crystal	symmetry	system	method	remark	volume [Å³/atom]	expt.
In4Ga3As7	R3m	R3m order with 14% unlike pairs	SevenNet-l3i5 (machine-learned potential)	-	27.1	-
TiZrSe3Te	P21/m	-	PBE+D3(BJ)	-	23.6	-
triiron aluminide	#225	-	r2SCAN	doubtful	12.0	-
macedonite (lead titanate)	-	uniaxially strained by -1.6% along [110]	PBEsol	-	12.8	unstrained PbTiO3 (P4mm): volume 12.62 Å³/atom (298 K, diffraction)
ordered Cd0.5Zn0.5Se0.5Te0.5	#25	-	Stillinger-Weber (force field)	-	28.0	-
PbS2Zn	#156	-	PET-OMat-S (machine-learned potential)	-	27.1	-
HgP2	#14	-	r2SCAN	-	23.2	-
c-zirconia	-	-	AM05+SOC	-	10.8	volume 10.99 Å³/atom (diffraction)
Cu4Nb2TaTi	#99	P = 8 GPa	PBEsol	-	14.0	-
ordered Si0.5Ge0.5	#44	+1% (001) biaxial strain	PBE	-	22.4	-
ordered Mg0.5Zn0.5O	#156	-	SevenNet-0 (machine-learned potential)	-	12.3	-
Cd3SeTe2	#156	P3m1 ordered phase, 17% dissimilar pairs	LDA	-	30.6	-
C3GeSi4	#8	-	SevenNet-0 (machine-learned potential)	-	13.1	-
wurtzite InN	P63mc	-3% biaxial strain in the (10-10) plane	GFN1-xTB (tight binding)	-	16.9	unstrained InN (P63mc): volume 15.39 Å³/atom (diffraction)
CuPt-ordered In0.5Ga0.5Sb	-	-1.5% (0001) biaxial strain	PBE	-	32.5	-
P4Si3	#176	-	PET-OMat-S (machine-learned potential)	-	21.8	-
Al2CuTa	#139	-	EAM (force field)	doubtful: it relaxed to a cell whose proportions differ from the given one's by over 8%	15.4	-
hexagonal titanium diboride	-	P = 12 GPa	CHGNet 0.3.0 (machine-learned potential)	-	8.2	TiB2 (P6/mmm) at ambient pressure: volume 8.59 Å³/atom (diffraction)
Hf2Zr3VN6	C2	+1.5% uniaxial strain along [010]	r2SCAN	-	11.5	-
ordered LiTa0.5Nb0.5O3	#38	+1.5% (100) biaxial strain	PBE	-	14.7	-
ordered In0.125Ga0.875P	#156	+1% (0001) biaxial strain	PET-OMat-S (machine-learned potential)	-	21.9	-
NiPS3	C2/m	+1% uniaxial strain along [100]	PBE+D3(BJ)	not the ground state	17.8	-
rock-salt cadmium selenide	-	-	r2SCAN+rVV10	-	22.7	CdSe (P63mc): volume 28.05 Å³/atom (diffraction)
tin(II) bromide	#62	-2.4% (001) biaxial strain	vdW-DF-C09	-	28.9	-